Calculated properties

Mg6Au5As (space group Immm) by r2SCAN → volume per atom 17.8 A^3/atom
Al2W (space group Cmcm) by r2SCAN → volume per atom 15.0 A^3/atom
Cs2AsBr5 (space group I4mm) by r2SCAN+rVV10 → volume per atom 38.1 A^3/atom
AlNi14V (space group P4/mmm) by r2SCAN → volume per atom 10.7 A^3/atom
FeMn5MgO12 (space group P1) by r2SCAN+U+rVV10 → volume per atom 10.7 A^3/atom
G-phase Fe16Ta6Si7 (space group Fm-3m) by r2SCAN → volume per atom 12.5 A^3/atom
Ni4Ga3Si (space group R3) by r2SCAN → volume per atom 11.9 A^3/atom
UPtRb2O6 (space group Fm-3m) by r2SCAN → volume per atom 14.0 A^3/atom
ZnRh4Ca2Sb3 (space group P-4m2) by r2SCAN → volume per atom 20.2 A^3/atom
RuMgRbCl6 (space group P312) by r2SCAN+rVV10 → volume per atom 27.7 A^3/atom
ZnPt6V (space group P4/mmm) by r2SCAN → volume per atom 14.7 A^3/atom
Cs2CaH2F2 (space group I4/mmm) by r2SCAN → volume per atom 22.6 A^3/atom
Ga2Ca2Si (space group C2/m) by r2SCAN → volume per atom 23.2 A^3/atom
YbCaK2P2 (space group P-4m2) by r2SCAN+rVV10 → volume per atom 30.5 A^3/atom
Cu9Ag (space group P4/mmm) by r2SCAN → volume per atom 12.1 A^3/atom
CoBaP2O7 (space group P2_1/c) by r2SCAN+U → volume per atom 13.6 A^3/atom; vs experiment: CoBaP2O7 (P-1): volume 12.73 Å³/atom (diffraction)
CoLaGe2 (space group Cmcm) by r2SCAN → volume per atom 19.4 A^3/atom
C5H11NO (space group P2_1/c) by r2SCAN+rVV10 → volume per atom 7.9 A^3/atom; vs experiment: volume 8.53 Å³/atom (150 K, diffraction)
ScLaNa2Te4 (space group P2/m) by r2SCAN+rVV10 → volume per atom 31.4 A^3/atom
Co4Cu3TlO12 (space group Im-3) by r2SCAN+U → volume per atom 9.0 A^3/atom
La5Tl3 (space group I4/mcm) by r2SCAN → volume per atom 33.3 A^3/atom
AlGaCa6 (space group I4/mmm) by r2SCAN → volume per atom 33.7 A^3/atom
CdHg2 (space group I4/mmm) by r2SCAN → volume per atom 23.9 A^3/atom
orthorhombic chromium orthovanadate (space group Cmcm) by r2SCAN+U → volume per atom 11.5 A^3/atom; vs experiment: volume 11.38 Å³/atom (diffraction)